Simulation summary

phonons alone in PBEsol, with the spins held in order, at 300 K predicts that L12 Mn3Pt (space group Pm-3m, #221) has a phonon-limited resistivity at 300 K of 16.03 μΩ cm and a phonon-limited mean free path of electrons at 300 K of 8.5 nm. In experiments on Mn3Pt (Pm-3m), the resistivity is 65 μΩ cm (cubic L1_2, single crystal, 300 K, electrical transport).

phonons alone in PBEsol, with the spins held in order, at 300 K gives Co2MnSn (space group Fm-3m) a phonon-limited resistivity at 300 K of 8.07 μΩ cm.